DFT results

Formula	Space group	System	Method	Volume [Å³ per atom]	experiment
V₂Ti₃CN₄	R3̄m	-	PET-OMat-S (machine-learned potential)	9.4	-
Al₅Ta₃	Pmmm	-2% equibiaxial strain in (001)	PET-OMat-S (machine-learned potential)	16.0	-
Ga3P2As	P-3m1	-	GFN1-xTB (tight binding)	18.9	-
rock-salt InN	Fm-3m	-	LAK	13.0	InN (P63mc): volume 15.39 Å³/atom (diffraction)